Within HSE06@PBE, monoclinic Ga6AlN7 (No. 12) ((100) biaxial strain, ε = -0.5%) is found to have a calculated minimum direct band gap of 2.058 eV.
orthorhombic CuCo2O2S2 (No. 74) (ε_[001] = -0.5%, uniaxial) was studied in PBEsol (remark: doubtful), where its near-Fermi-level density of states (DOS, window half-width ≈ 0.4 eV) equals 0.565 states/eV per atom.
In the lab, SnSe (Fm-3m) shows a volume of 27.27 Å³/atom (diffraction). Within rev-vdW-DF2, rock-salt tin selenide is found to have a V/N of 27.2 Å³/atom.
tetragonal NaScHf2O6 (No. 121) (under 8 GPa pressure) was studied in GLLB-SC, where its calculated minimum direct band gap equals 6.271 eV.
When ZrN (Fm-3m) is measured, the volume is 11.99 Å³/atom (diffraction). hexagonal zirconium nitride (No. 194) (initially P63/mmc) was studied in optB86b-vdW, where its V/N equals 12.0 Å³/atom.
monoclinic HfNb2N3 (No. 10) was studied in PET-OMat-S (machine-learned potential), where its formation energy per atom equals -1.23 eV atom⁻¹.
tetragonal SnGaSbS4 (No. 119) was studied in PBEsol, where its near-Fermi-level density of states (DOS, window half-width ≈ 0.2 eV) equals 0.238 states/eV per atom.
tetragonal ordered MnSe0.25Te0.75 (No. 99) was studied in rev-vdW-DF2, where its length of lattice vector a equals 4.063 Å, its c equals 12.05 Å, its volumetric mass density equals 5.687 g cm⁻³, its average nearest-neighbor distance equals 2.587 Å, its shortest Te–neighbor distance in the first coordination shell equals 2.652 Å and its d_max from Te to its first coordination shell equals 2.657 Å.
tetragonal ordered Zr0.5Ti0.5Cu (No. 99) ((001) biaxial strain, ε = +0.5%) was studied in EAM (force field), where its strain energy per atom equals 0.211 meV per atom and its mean in-plane stress (negative in compression) equals 0.442 GPa.
CuTiF6 (P-1) (on the lattice of CuSnF6) was studied in PBEsol, where its net magnetization equals 0.12 μB per atom.
Within PET-OMat-S (machine-learned potential), orthorhombic RbFeZr2O6 (No. 38) (remark: not the ground state) is found to have a lowest optical phonon frequency at Γ (imaginary shown as negative) of 47.56 1/cm.
In experiments on unstrained CuCl (γ), the band gap is 3.4 eV (direct). β-copper(I) chloride ((0001) biaxial strain, ε = -3%) was studied in GFN1-xTB (tight binding), where its calculated bandgap energy equals 1.72 eV.
As measured, unstrained SrS (NaCl structure, Fm-3m) has a smallest direct gap of 4.83 eV (2 K, at X). Within GW (G₀W₀@PBEsol), cubic strontium sulfide (No. 225) (cell parameters taken from SrSe) is found to have a calculated minimum direct band gap of 4.605 eV.
tetragonal In3AsSb2 (No. 139) ((001) biaxial strain, ε = -4.5%) was studied in PBEsol, where its calculated bandgap energy equals 0.00 eV.
Pt2SSe3 (Cm) was studied in r²SCAN (remark: doubtful), where its near-Fermi-level density of states (DOS, window half-width ≈ 0.2 eV) equals 0.130 states/eV per atom.
orthorhombic WMo3S6Se2 (No. 25) was studied in PBE+D3(BJ), where its calculated minimum direct band gap equals 1.214 eV.